First-principles data

We ran r2SCAN meta-GGA on a neutral vacant W site in Al1 N1 W2 in P63/mmc (32 atoms per supercell, pure elements as reference) and found that its ΔE_f is 0.18 eV.
We ran PBEsol+D3(BJ) on the (11-20) surface plane of Al2 C1 S1 in R3m (d_slab = 10.4 Å) and found that its ionization energy is 4.80 eV.
Experimentally, bulk OsP2 (Pnnm) has a band gap of 1.13 eV (powder, 298 K, diffuse reflectance). We ran DFT (PBEsol) on the (010) surface plane of marcasite-type osmium diphosphide (d_slab = 11.8 Å) and found that its theoretical band-gap energy is 0.48 eV.
Experimentally, bulk Cu0.75Ni0.25 (alloy, Fm-3m) has a band gap of 0 eV (metallic, no gap). We ran r2SCAN meta-GGA on the (110) surface plane of Cu3 Ni1 in Pmmm (d_slab = 6.2 Å) and found that its theoretical band-gap energy is 0.00 eV.
When the (110) surface of V in Im-3m (8.4 Å film) is calculated with DFT (PBE), the mean density of states in a window of roughly ±0.2 eV centred on E_F is 1.585 states/eV per atom.
When a neutral B vacancy (site 2 of 3) in hP12-WB2 in P63/mmc (48-atom cell) is calculated with r2SCAN meta-GGA, the mean density of states in a window of roughly ±0.4 eV centred on E_F is 0.266 states/eV per atom.
We ran DFT (PBEsol) on a C atom occupying a N lattice site (site 3 of 3) in Hf4 N5 Zr1 in C2/m (1/15 substitution) and found that its energy of substitution is 1.46 eV.
When Ag4 Ta1 W3 in Im-3m is calculated with EAM (force field) (remark: doubtful: the cell and its end members may not have kept one structure), the ΔE_mix vs. Im-3m Ta5W3 and Im-3m Ag5W3 is 198.3 meV per atom.
We ran DFT (PBE) on Al6 Hf1 Nb1 in C2/m and found that its unit cell dimension a is 9.607 angstrom, its unit cell dimension b is 3.892 angstrom and its length of lattice vector c is 7.806 angstrom.
As measured, undoped Cu3TaSe4 (P-43m) has a band gap of 2.43 eV (powder, optical absorption). When a neutral vacant Se site in sulvanite-type copper tantalum selenide (cell size N_atoms = 32) is calculated with DFT (PBEsol), the theoretical largest gap near E_F is 1.290 eV and the theoretical E_LUMO − E_HOMO is 1.290 eV.
We ran MACE-MPA-0 (machine-learned potential) on PaSb2 (protactinium diantimonide) in P4/nmm and found that its elastic stiffness c44 is 32.59 GPa, its Hill-averaged Poisson ratio is 0.296, its polycrystalline longitudinal sound velocity is 3.715 km/s, its shear sound speed (polycrystalline) is 1.999 km/s and its Debye temperature from elastic constants is 220.7 K.
We ran DFT (PBE) on the (11-20) surface plane of Zr2CSn MAX phase in P63/mmc (d_slab = 8.4 Å) and found that its mean nearest-neighbour distance is 2.429 angstrom, its slab thickness d between the centres of the outermost atoms is 6.814 angstrom and its minimum distance between any two atoms is 2.179 angstrom.